With r2SCAN, we obtain for a (11-26)-oriented surface of zinc orthoborate (Zn3(BO3)2) (space group R-3c, no. 167) an ionization potential of 6.3 eV. When Ca2PbO4 (Pbam) is measured, the optical gap is 2.94 eV (from a Tauc plot, at an unstated temperature, by diffuse reflectance, on a powder). With HSE06, we obtain for Ca2PbO4 (space group Pbam) a calculated minimum direct energy gap of 3.13 eV, a calculated band gap including spin-orbit coupling of 2.88 eV, a density of 6.06 g/cc and an energy relative to competing phases of -34 meV atom⁻¹. With r2SCAN, we obtain for CaPb3 (space group Pm-3m, no. 221) a shear modulus of 19 GPa and an E of 50 GPa. Calculations on a (100)-oriented surface of BiNaO4Ti (space group P2/c, no. 13) with band alignment (HSE06, as a correction to r²SCAN+rVV10) yield a minimum band offset relative to CdTe (HSE06) of -0.07 eV, a HSE06 valence band offset (hole barrier) from CdTe at the most stable surface of -0.07 eV and an electron injection barrier from CdTe at the most stable face (HSE06) of 2.03 eV. With the study of a defect (r²SCAN, against HSE06's band edges), we obtain for N-site F in ordered Ga0.5Al0.5N (space group P3m1, no. 156) a defect formation energy at mid-gap under the most favorable growth conditions of 2.29 eV. Calculations on a (0001)-oriented surface of ClGaMgOS (space group P-3m1, no. 164) with r²SCAN+rVV10 (remark: about 2.1 eV less on a face of like energy) yield an ionisation potential from a semi-local functional of 8.50 eV and a CBM depth below vacuum (semi-local functional) of 5.14 eV. With r2SCAN, we obtain for As2NiRhTb (space group P4/nmm, no. 129) a shear modulus of 53 GPa and an E of 142 GPa. Calculations on cubic MnO4Ti2 with r2SCAN yield a maximum local magnetic moment of 3.86 μB, a Js of 0.45 T, an abs((N_↑ − N_↓)/(N_↑ + N_↓)) at EF of 93 % and an energy change from FM to the most stable non-FM ordering of 4 meV per magnetic atom. Calculations on Bi18CIn4NiZr30 (space group P31m, no. 157) with r2SCAN yield a density of 9.54 g/cc, an energy relative to competing phases of 15 meV atom⁻¹, a crystal binding energy relative to isolated atoms of 4.82 eV atom⁻¹ and a D(EF) of 0.37 per eV per atom. Calculations on a (110)-oriented surface of Hf3Rh4Te4 (space group P-43m, no. 215) with r2SCAN (remark: may be polar) yield a surface energy γ of 1.2 J m⁻². With r2SCAN, we obtain for the (103) surface of MoSi2-type Zr2Pd (space group I4/mmm) a surface energy γ of 1.6 J m⁻². With r²SCAN+rVV10, we obtain for a neutral vacancy on the Se sublattice in ordered YMg0.5Cd1.5AsSe2 (space group Pm, no. 6) a net magnetic moment of the vacancy supercell relative to the pristine supercell of 0.00 μB. Experimentally, BaNb2O6 (C2221) has a band gap of 3.77 eV (powder, diffuse reflectance). With r2SCAN, we obtain for barium metaniobate (BaNb2O6) (space group P-31m, no. 162) a calculated E_gap of 3.9 eV. With HSE06, we obtain for Sn2Ti (space group P6222, no. 180) a total magnetic moment per atom of 0.0 μ_B/atom. Calculations on a neutral vacancy on the O sublattice in rhodonite (manganese metasilicate) with r²SCAN+U yield a net magnetic moment of the vacancy supercell relative to the pristine supercell of 0.00 μB. With r2SCAN, we obtain for Be2Mg3Mo2N6 (space group P-3m1, no. 164) an incompressibility of 242 GPa. Calculations on a (010)-oriented surface of gallium oxybromide (GaOBr) (space group Pca21, no. 29) with r²SCAN+rVV10 yield an ionization potential of 7.2 eV. With LDA, we obtain for Br2CaKNaSb2TeY2Zr (space group P4/nmm, no. 129) a formation energy of -1.4 eV atom⁻¹. Calculations on As13Ho14Si3 (space group P-3m1, no. 164) with r2SCAN yield an incompressibility of 84 GPa. Calculations on Nb4SbSi2Zr (space group I4/mcm, no. 140) with r2SCAN yield a formation energy of -0.6 eV atom⁻¹. With r2SCAN, we obtain for K6Mo2O9 (space group P-3m1, no. 164) a formation energy of -2.1 eV atom⁻¹. Calculations on K3S15Sc7Zr3 (space group Cm, no. 8) with PBEsol yield an incompressibility of 49 GPa. Calculations on a neutral vacancy on the Te sublattice in Ca7Mg2Sb2Te6 (space group P-3m1, no. 164) (Te-rich) with r²SCAN+rVV10 yield an E_f of 4.8 eV. Calculations on GaNPbSr2 (space group P21/m, no. 11) with r²SCAN+rVV10 yield a lowest formation energy of an AB + BA antisite defect pair of 1.54 eV. With r²SCAN+rVV10, we obtain for CsTe4Y (space group P4/nmm, no. 129) a density of 5.71 g/cc, an energy relative to competing phases of 72 meV atom⁻¹, a crystal binding energy relative to isolated atoms of 3.56 eV atom⁻¹ and a D(EF) of 0.18 per eV per atom. Calculations on Br5I14IrNa2O14Y14 (space group P-1, no. 2) with r2SCAN yield a shear modulus of 18 GPa and an E of 46 GPa. Calculations on C3Lu4 (space group I-43d, no. 220) with r²SCAN+rVV10 yield a total magnetic moment per atom of 0.0 μ_B/atom. Calculations on KCoP2O7 (space group P21/c) with r²SCAN+U yield a maximum local magnetic moment of 3.06 μB, a Js of 0.00 T and an energy change from FM to the most stable non-FM ordering of -17 meV per magnetic atom. With r2SCAN, we obtain for LiNa2NbO4 (space group P2/c, no. 13) a calculated E_gap of 4.6 eV. Calculations on SZr2 (space group P63/mmc, no. 194) with r²SCAN+rVV10 yield a density of 5.86 g/cc, an energy relative to competing phases of 35 meV atom⁻¹, a crystal binding energy relative to isolated atoms of 6.27 eV atom⁻¹ and a D(EF) of 0.36 per eV per atom. Calculations on MgO6SrTaY (space group P21, no. 4) with r2SCAN yield a formation energy of -3.4 eV atom⁻¹. Calculations on O4ThTi (space group I41/a, no. 88) with PBEsol yield a shear modulus of 34 GPa and an E of 96 GPa.